Calculated properties

YSc2In2N5 (I4mm), (110) surface, 7.0 Å film | DFT-PBE | electron affinity: 3.46 eV
GaS (R-3m), neutral S interstitial, under +2.4% of biaxial strain in the (0001) plane, 52-atom cell, S-rich | PBE+D3(BJ) | defect formation energy: 1.32 eV
CsAgCl<sub>2</sub> (Cmcm, no. 63), (0 0 1) surface plane, film thickness 5.8 Å | PBE+D4 | ionization energy: 5.45 eV
fcc Ir (Fm-3m, no. 225), (0 0 1) surface plane, film thickness 5.8 Å | DFT (LDA) | density of states within about 0.2 eV of the Fermi level: 1.151 states/eV per atom
Hf<sub>4</sub>AuZn (C2/m, no. 12), (1 0 0) surface plane, film thickness 22.7 Å | DFT-PBEsol | surface energy: 2.76 J/m2
Y<sub>2</sub>Sc<sub>2</sub>Si<sub>3</sub> (P-6m2, no. 187), (11-20) surface plane, film thickness 4.7 Å | DFT-PBEsol | mean distance to the nearest neighbour: 2.676 Å | distance between the film's outermost nuclei: 3.161 Å | shortest distance between two atoms: 2.548 Å
ordered Hf<sub>0.5</sub>Ti<sub>0.5</sub>N (P-6m2, no. 187), (11-20) surface plane, film thickness 9.1 Å | DFT-PBEsol | mean distance to the nearest neighbour: 2.079 Å | distance between the film's outermost nuclei: 7.624 Å | shortest distance between two atoms: 1.954 Å
TaNbO<sub>5</sub> (P1, no. 1) | DFT-PBE (remark: doubtful: it includes the strain energy of another functional's geometry) | energy of mixing from Ta2O5 and Nb2O5 in the Cm structure: 5.272 meV/atom
FeCo<sub>4</sub> (Immm, no. 71) | vdW-DF-cx | density of states within about 0.2 eV of the Fermi level: 1.016 states/eV per atom | spin polarisation near the Fermi level: -67.87 % | largest spin moment on one atom: 2.603 μB
AlInGaAs<sub>3</sub> (Cc, no. 9) | GFN1-xTB (tight binding) | bulk modulus: 54 GPa
Sn<sub>3</sub>PtSe<sub>8</sub> (C2/m, no. 12), sheet, N = 2 layers | rev-vdW-DF2 | mean distance to the nearest neighbour: 2.613 Å | height between the outermost atoms: 9.171 Å | mean spacing of the layers: 5.885 Å
NaAuTe (P6<sub>3</sub>/mmc, no. 194), (11-20) surface plane, film thickness 9.4 Å | DFT-PBE | surface energy: 0.14 J/m2
Mg10CdPb (P-62m), (10-10) surface, 4.8 Å film | MACE-MPA-0 (machine-learned potential) | surface energy: 0.68 J/m2
TiCoGa5 (P4/mmm), neutral Ga interstitial, 28-atom cell | DFT-PBE | largest shift of a host atom: 0.183 Å
eta-AuSn<sub>4</sub> (Ccce, no. 68), (1 1 0) surface plane, film thickness 5.7 Å | DFT-r2SCAN | work function: 4.39 eV
ordered Mg<sub>0.5</sub>Zn<sub>0.5</sub>O (R-3m, no. 166), point defect V<sub>Zn</sub><sup>0</sup>, 28-atom cell, μ<sub>i</sub> = μ<sub>i</sub>(pure element) | MACE-MPA-0+D3(BJ) (machine-learned potential) | defect formation energy: 3.97 eV
rock-salt BaS (Fm-3m, no. 225), (1 1 0) surface plane, film thickness 20.2 Å | DFT-PBE | electron affinity: 1.81 eV; vs experimental value: BaS (cubic, Fm-3m): electron affinity 0.84 eV (800 K)
Zr<sub>8</sub>CN<sub>7</sub> (Fm-3m, no. 225) | PET-OMAD-S (machine-learned potential) | energy of formation: -1.87 eV/atom
AgIn<sub>2</sub> (P-3m1, no. 164), (10-11) surface plane, film thickness 10.7 Å | DFT-PBE | work function: 3.95 eV
LiTlGe (P63mc), (10-10) surface, 15.6 Å film | MACE-MPA-0 (machine-learned potential) | surface energy: 0.32 J/m2
WP<sub>2</sub> (C2/m, no. 12), (1 0 0) surface plane, film thickness 7.4 Å | vdW-DF2 (remark: doubtful: it includes the strain energy of another functional's geometry) | surface energy: 1.18 J/m2
Sr<sub>2</sub>TiSnO<sub>6</sub> (I4/m, no. 87) | DFT-PBEsol | volume: 12.5 Å³/atom
Al<sub>2</sub>O<sub>3</sub>, (0001) film, ~11 Å thick, outermost Al replaced by Y | DFT-PBE | ionization energy: 1.71 eV
InS (P6<sub>3</sub>/mmc, no. 194) | HSE06@PBE | calculated band gap: 1.53 eV; vs experimental value: InS (Pnnm): band gap 1.9 eV (single crystal, 300 K, optical measurements)